{"formula": "SrB2O4", "sg": "Pbcn", "xc": "r2SCAN+rVV10", "formation enthalpy [eV/atom]": -2.95}
{"formula": "intermetallic MgPd2", "sg": "Pnma", "xc": "isotropic Eliashberg theory in r2SCAN", "T_c from the isotropic Eliashberg equations using r2SCAN with any SOC correction applied [K]": 0.0}
{"formula": "lithium hafnium vanadium oxide Li3Hf2V3O10", "sg": "P-1", "xc": "r2SCAN+U", "cell volume per atom [Å³ per atom]": 11.3}
{"formula": "palladium lead phosphide Pd3Pb2P", "sg": "Cmc21", "xc": "DFT-r2SCAN", "calculated bandgap energy [eV]": 0.00}
{"formula": "Ag2In2Te3Se", "sg": "C2", "xc": "perturbation theory (r2SCAN)", "ion-clamped dielectric constant passed to AMSET": 9.5}
{"formula": "Pd2AsSe", "sg": "P21/c", "case": "(110) surface", "xc": "DFT-r2SCAN", "specific surface energy [J/m^2]": 0.54}
{"formula": "β-MoSi2", "case": "(11-21) facet", "xc": "DFT-r2SCAN", "work function [eV]": 4.46, "experimental value": "MoSi2 (I4/mmm): work function 4.5 eV"}
{"formula": "TlP5", "sg": "Pmc21", "xc": "DFT-r2SCAN", "modulus of rigidity (G) [GPa]": 14, "elastic modulus [GPa]": 36}
{"formula": "intermetallic Mo3Ir", "sg": "Pm-3n", "xc": "DFT-PBEsol", "magnetic moment per atom [μB/atom]": 0.00}
{"formula": "silver mercury iodide Ag2HgI4", "sg": "P-42m", "xc": "r2SCAN, of the electrons alone, at long wavelengths", "optical anisotropy Δn": 0.026, "index of refraction (n)": 2.280}
{"formula": "intermetallic TmScIn", "sg": "P63/mmc", "case": "(11-24) facet", "xc": "DFT-r2SCAN", "specific surface energy [J/m^2]": 1.20}
{"formula": "MnZrO3", "sg": "R-3", "case": "temperature: 300", "xc": "Boltzmann equation in r2SCAN+U", "remark": "without scattering by spins", "κ_l,avg (300 K, phonon BTE, r2SCAN+U) [W/m-K]": 6.50, "smallest eigenvalue of the κ_lat tensor (r2SCAN+U, T = 300 K) [W/m-K]": 5.83, "r2SCAN+U anisotropy ratio (max/min) of the lattice thermal conductivity at 300 K": 1.17}
{"formula": "orthorhombic perovskite SmScO3", "xc": "DFT-HSE06", "remark": "4f levels left out", "calculated min. direct gap [eV]": 6.23, "experimental value": "SmScO3 (Pnma): band gap 5.55 eV (film, ellipsometry)"}
{"formula": "thallium indium sulfide TlIn5S7", "sg": "P21/m", "xc": "r2SCAN+rVV10", "formation enthalpy [eV/atom]": -0.75}
{"formula": "calcium platinum phosphide CaPtP", "sg": "P63/mmc", "case": "(10-13) facet", "xc": "r2SCAN+rVV10", "specific surface energy [J/m^2]": 1.26}
{"formula": "magnesium iridium oxide MgIrO4", "sg": "Cmmm", "case": "double counting: following, bands: r2scan, kelvin: 600, wavelength: 633", "xc": "r2SCAN+DMFT at 600 K with no U on the anions", "PM-phase bandgap E_g in the DMFT calculation of optical spectra [eV]": 0.0, "R(633 nm) from DMFT [%]": 40, "DMFT-calculated linear absorption coefficient for 633 nm light [per μm]": 37.2, "DMFT optical spectral weight below 0.5 eV relative to band theory [%]": 86, "solar absorptance α_s of the smooth metallic surface (DMFT) [%]": 68, "visible light transmittance of a 10 nm film (DMFT) [%]": 34.5}
{"formula": "Zr2Se2S", "sg": "C2/m", "xc": "DFT-r2SCAN", "width of the hyperbolic energy window [eV]": 0.00, "C* value in CIELAB colour space": 9, "L* colour parameter": 55, "redness (a*)": 9, "b* (yellowness/blueness)": 0.0, "lowest principal plasma energy [eV]": 2.97}
{"formula": "magnesium cadmium selenide MgCd3Se4", "sg": "P-43m", "xc": "r2SCAN's bands fitted to HSE06's (with spin-orbit coupling)", "E_g used (HSE06+SOC) [eV]": 1.90}
{"formula": "CoPtAsO6", "sg": "P312", "xc": "r2SCAN+U", "formation enthalpy [eV/atom]": -0.94}
{"formula": "Ni2Pa3B2N3", "sg": "I4/mmm", "xc": "DFT-r2SCAN", "remark": "the magnetic order is undecided", "magnetic moment per atom [μB/atom]": 0.07}
{"formula": "In5Bi3", "sg": "I4/mcm", "xc": "DFT-PBEsol", "calculated bandgap energy [eV]": 0.00, "experimental value": "band gap 0 eV (tetragonal, a metal, no gap)"}
{"formula": "gadolinium cobalt zinc boride GdCo3ZnB", "sg": "P6/mmm", "xc": "DFT-r2SCAN", "modulus of rigidity (G) [GPa]": 57, "elastic modulus [GPa]": 150}
{"formula": "TaIBr4", "sg": "Pmmn", "xc": "HSE06 with spin-orbit coupling", "signed inversion gap at the HSE06 level (positive if normal, negative if inverted) [eV]": 2.89, "HSE06 band gap including spin–orbit coupling [eV]": 2.88, "HSE06 topologically non-trivial gap [eV]": 0.00}
{"formula": "Ga4GeSb2Te", "sg": "I-42m", "xc": "DFT-r2SCAN", "a-axis lattice thermal conductivity at 300 K (r2SCAN, phonon BTE) [W/m-K]": 13.31, "lattice thermal cond. κ_latt ∥ b (T = 300 K, r2SCAN, Boltzmann eq.) [W/m-K]": 13.31, "lattice contribution to the c-axis thermal conductivity at 300 K from Boltzmann transport theory at the r2SCAN level [W/m-K]": 12.35, "cutoff MFP giving half of the total lattice thermal conductivity at 300 K by the BTE with the r2SCAN meta-GGA [nm]": 126.3, "r2SCAN-BTE orientationally averaged lattice thermal conductivity at 300 K in the isotopically pure limit [W/m-K]": 13.29, "Γ_4ph/Γ_total of heat-carrying phonons at 300 K (r2SCAN, BTE) [%]": 10.6}